Computed values

According to GGA-PBEsol, tetragonal ordered EuRhAl₄Si₀.₅Ge₁.₅ in I4mm (at 8 gigapascals) has a ΔV/V of -6.937 %.

At the r²SCAN level, trigonal Ba₂HfO₉SrZr₂ in P3̄m1 shows a formation enthalpy of -3.7 eV per atom.

According to SevenNet-0 (machine-learned potential), cubic ordered Hf₀.₅Ti₀.₅Ir₃ in Fm3̄m has a wavenumber of the lowest-lying optical phonon at the Brillouin zone centre (negative if imaginary) of 53.99 cm-1.

According to SOGGA11, hexagonal AgLiP₂Sr₂ in P6̄m2 (in the LiBa₂AgP₂ lattice) (remark: doubtful: the gap is so narrow that the bands may be crossed or inverted) has a theoretical energy band gap of 0.1 eV.

According to SOGGA, tetragonal Cu₂Ge₄VZr in P4mm has a formation enthalpy of -0.4 eV per atom.

At the LDA level, rhombohedral S₃SeSnW in R3m (remark: doubtful: it includes the strain energy of another functional's geometry) shows a formation enthalpy of -0.4 eV per atom.

According to GGA-PBEsol, monoclinic ordered Zr₀.₅Hf₀.₅WC₂ in C2/m has a formation enthalpy of -0.5 eV per atom.

According to Hartree-Fock, OsHBr2Cl4 in C2/m (-3% biaxial strain in the (100) plane) has a largest local spin magnetic moment μ_spin of 2.924 μB.

According to r²SCAN, Zr2SiC in P63/mmc (-0.5% biaxial strain in the (0001) plane) has an electronic DOS in a window of about ±0.2 eV centered on the Fermi energy of 0.350 states/eV per atom, a ΔE vs. the undeformed cell of 0.662 meV/atom and an average of the two in-plane principal stresses (tension taken as positive) of -1.435 GPa.

At the GGA-PBEsol level, cubic ordered Hf₀.₅Ti₀.₅F₃ in Fm3̄m (remark: doubtful: the cell is unstable against strain in DFT) shows a bulk modulus of 87 GPa.

At the EAM (force field) level, cubic AlCoNiTa in F4̄3m shows a mean atomic volume of 14 Å^3/atom.

According to GGA-PBEsol, monoclinic CN₅NbTiW₄ in Pm has a formation enthalpy of -0.8 eV per atom.

At the rev-vdW-DF2 level, Nb2WSe6 in C2/m (remark: doubtful: it includes the strain energy of another functional's geometry) shows a formation enthalpy of -0.7 eV per atom.

According to GGA-PBEsol, monoclinic ordered Si₀.₅Ge₀.₅O₂ in P2₁/c has a mean atomic volume of 9 Å^3/atom.

At the PBEsol+D3 level, rhombohedral Br₂ILi in R3̄m shows a mean atomic volume of 28 Å^3/atom.

According to optPBE-vdW, trigonal Al₄As₃In₂Sb₃ in P3m1 has a formation enthalpy of -0.2 eV per atom.

According to r²SCAN, monoclinic ordered Sc₀.₇₅In₀.₂₅N in C2/c ((001)-plane biaxial strain: +3%) has a largest N–ligand distance in the first coordination shell of 2.369 Å and a (001) out-of-plane strain of -1.355 %.

According to r²SCAN, orthorhombic Ba₂O₅Sc₂ in Pbam (at 8 gigapascals) has a theoretical direct band gap of 3.362 eV.

At the GGA-PBEsol level, In3AlSb4 in Pc shows a configurational energy (I4̄2m ordering taken as zero) of 2.896 meV/atom.

At the vdW-DF2 level, monoclinic C₄Ta₇V in Pm shows an electronic DOS in a window of about ±0.4 eV centered on the Fermi energy of 0.332 states/eV per atom.

According to GGA-PBEsol, trigonal BaCa₂CdO₈Si₂ in P3̄m1 has a theoretical direct band gap of 3.992 eV.

According to PET-OMat-S (machine-learned potential), monoclinic FeP₂Ru in P2₁/m ((001)-plane biaxial strain: -0.5%) has a mean atomic volume of 12 Å^3/atom.

According to optB88-vdW, hcp Cd in P63/mmc (remark: doubtful: it relaxed to a cell whose proportions differ from the given one's by over 8%) has a mean atomic volume of 22 Å^3/atom. Experimentally, it has a volume of 21.59 Å³/atom (diffraction).

At the PBEsol+D3(BJ) level, tetragonal bismuth oxyselenide in I4/mmm (-1.5% [100] uniaxial strain) shows a reciprocal of the direction-averaged inverse hole effective mass of 0.454 mₑ. In the lab, unstrained Bi2O2Se (I4/mmm) shows a hole mass of 0.3 m_e (single crystal, transverse, ARPES).